DFT results

With PBEsol, we obtain for Na2MoF6 (P-31m) (-0.75% biaxial strain in the (10-10) plane) a mean atomic volume of 13.5 Å³ per atom. When WN (P-6m2) is measured, the volume is 10.23 Å³/atom (diffraction). Calculations on delta-WN with HSE03 yield a mean atomic volume of 10.1 Å³ per atom.